Formula	Space group	System	Functional	Remark	Result	measured
AgYZn4	P6/mmm	-	MACE-MPA-0 (machine-learned potential)	-	ΔEf -0.27 eV per atom	-
ordered In0.5Ga0.5S0.75Te0.25	P3m1	-	HSE06+D3(BJ)	-	computed Eg 1.12 eV	-
ordered Sc0.5Al0.5N	P3m1	-2.4% biaxial strain in the (0001) plane	PBEsol	-	frequency of the lowest Γ-point optical mode (negative values denote imaginary frequencies) 90.33 1/cm; Tr(κL)/3 at 300 K 65.30 W/m·K; κL perpendicular to c at 300 K 81.03 W/m·K; lattice thermal conductivity in the c direction at 300 K 33.81 W/m·K; lattice thermal conductivity (κxx + κyy + κzz)/3 at 300 K with one isotope per element 65.33 W/m·K	-
Au3PSe4	I-42m	-	LDA+U	without LO-TO splitting	maximum zone-center phonon frequency (no LO-TO splitting) 319 1/cm	-
AgAuIn2	P-3m1	-	WC	-	density of electronic states g(E) within roughly 0.2 eV on either side of the Fermi level 0.421 states/eV per atom; mean carrier speed at the Fermi energy 10.10 10⁵ m/s	-
ordered Ga0.2Al0.8P0.6As0.4	R3m	-	r2SCAN	-	harmonic mean of the directional hole effective masses 0.296 m0	-
Ag2SiSe3	Imm2	-	PBEsol	-	ΔEf -0.20 eV per atom	-
Mg3Cd2ZnS6	P3m1	-	PET-OMat-S+D3(BJ) (machine-learned potential)	-	ΔEf -1.11 eV per atom	-
Mo2Co3Ni	P-6m2	-	PET-OMat-S (machine-learned potential)	-	mean atomic volume 12.5 Å³ per atom	-
Co2B	I4/mcm	-	r²SCAN+rVV10	-	density of electronic states g(E) within roughly 0.4 eV on either side of the Fermi level 0.648 states/eV per atom; spin polarization around the Fermi energy -59.94 %; highest spin magnetic moment among all atomic sites 1.431 μ_B	ordered moment = 0.8 μB (tetragonal CuAl2-type, for Co)
TiNiSi	P6_3mc	-	PBEsol	-	ρλ figure of merit for basal-plane transport 41.11 10⁻¹⁶ Ω m²; ρλ along the c-axis 46.00 10⁻¹⁶ Ω m²; Poisson's ratio (Hill) 0.249; longitudinal wave velocity of the polycrystalline aggregate 7.451 km s⁻¹; S-wave velocity of the polycrystalline material 4.309 km s⁻¹; θD from elastic constants 604.7 K	-
LiHfIrSn	F-43m	-	LDA	-	elastic constant C44 122.0 GPa; Poisson's ratio (Hill) 0.288; longitudinal wave velocity of the polycrystalline aggregate 4.792 km s⁻¹; S-wave velocity of the polycrystalline material 2.616 km s⁻¹; θD from elastic constants 345.1 K	-
ZrSnO4	I-4m2	-	TM	-	mean atomic volume 14.3 Å³ per atom	-
MgHgZn2S4	R3m	-	LDA	-	computed Eg^dir 0.798 eV	-
HfTiNi4	F-43m	-	LDA	-	computed Eg 0.00 eV	-
KBSiS4	I-4	-	PBEsol	-	ΔEf -0.70 eV per atom	-
half-Heusler LiZnP	-	-	rVV10	-	computed Eg^dir 1.349 eV	-
ScInAl2N4	P-4m2	-	PET-MAD-S 1.6 (machine-learned potential)	without LO-TO splitting	maximum zone-center phonon frequency (no LO-TO splitting) 763 1/cm	-
ordered Cd0.4Hg0.4Zn0.2Se	Cm	-	HSE06	-	mean atomic volume 27.9 Å³ per atom	-
SrPt2Cd3	P6/mmm	-	r2SCAN	-	elastic constant C33 178.7 GPa; elastic constant C44 38.88 GPa; Poisson's ratio (Hill) 0.330; longitudinal wave velocity of the polycrystalline aggregate 3.540 km s⁻¹; S-wave velocity of the polycrystalline material 1.783 km s⁻¹; θD from elastic constants 212.3 K	-
CaGa2S3Se	P1	-	PBEsol	-	frequency of the lowest Γ-point optical mode (negative values denote imaginary frequencies) 85.80 1/cm; mean electronic dielectric constant ε∞ 5.965; polarization-averaged long-wavelength refractive index 2.442	-
ordered Al0.4In0.2Ga0.4As	Cm	-1.2% biaxial strain in the (010) plane	HSE06	-	computed Eg 1.65 eV	-
Mg3CdO4	Pmmm	-	HSE06	-	computed Eg 3.45 eV	-
ScAuO2	R-3m	-	mBJ	-	electron band mass 0.67 m0	-